First-principles data

crystal, symmetry, case, functional, remark, result, measured
orthorhombic tridymite (silicon(IV) oxide), C2221, -, MS2, -, cell volume per atom 15.2 Å³ per atom, volume = 15.08 Å³/atom (diffraction)
Na3SI, Pm-3m, -, r2SCAN+D4, -, transverse wave speed cT in a polycrystalline solid 2.245 km s⁻¹; θD from elastic constants 241.0 K, -
PdNi6, Immm, (010)-plane biaxial strain: -0.8%, DFT-PBEsol, -, net spin moment 0.59 μB per atom, -
InGa3Te4, P3m1, -, HSE06@PBE, -, calculated smallest valence-to-conduction band gap at the same k-point 0.811 eV, -
LN-type zinc tin trioxide, -, -, DFT-PBE, doubtful, direction-averaged hole mass mh (harmonic mean) 2.640 m_e, -
CrZr4NbN6, P-3m1, -, PET-OMat-S (machine-learned potential), -, GH 127.6 GPa; E_VRH 325.5 GPa; single-crystal elastic constant C11 415.1 GPa; single-crystal elastic constant C12 149.9 GPa; single-crystal elastic constant C13 177.3 GPa; single-crystal elastic constant C33 340.3 GPa, -
LiAgCl2, R3m, -, r2SCAN+D3(BJ), doubtful: it includes the strain energy of another functional's geometry, ΔHf -1.32 eV per atom, -
ZrSSe, -, two-dimensional structure, optB88-vdW, -, electron band mass 0.44 m_e, -
CoNiRhAl, I-4m2, -, DFT-PBEsol, -, "density of states N(E) averaged over approximately EF ± 0.2 eV 1.030 states/eV per atom; Fermi velocity averaged over the Fermi surface 2.544 10⁵ m/s; spin polarization ratio near the Fermi energy -46.45 %; maximum local spin moment 1.232 μ_B; directionally averaged bare plasma frequency 4.854 eV; ħω_p,ab 4.765 eV", -
MnSnS3, R3m, -, rev-vdW-DF2, -, cell volume per atom 20.1 Å³ per atom, -
LaKO2, P63/mmc, -, DFT-r2SCAN, -, cell volume per atom 22.2 Å³ per atom, LaKO2 (R-3m): volume = 18.49 Å³/atom (diffraction)
TaNbO5, Pmn21, +1.5% biaxial strain in the (001) plane, DFT-PBEsol, -, a 3.891 Å; lattice constant b 3.959 Å; c lattice constant 12.79 Å; density 5.961 g/cm3; average nearest-neighbor distance ⟨dNN⟩ 1.880 Å; distance from oxygen to the closest atom in its first coordination shell 1.788 Å, -
WMn2Al, Fm-3m, -, DFT-PBE, -, net spin moment 0.25 μB per atom, -
Cd2In3AlO8, R-3m, -, MACE-MPA-0 (machine-learned potential), -, cell volume per atom 13.5 Å³ per atom, -
theta-dinickel silicide, -, -, DFT (LDA), -, cell volume per atom 10.3 Å³ per atom, volume = 10.22 Å³/atom (diffraction)
zinc-blende gallium mononitride, -, -, PBEsol0, -, calculated electronic band gap 3.33 eV, "band gap = 3.3 eV (zincblende, low temperature)"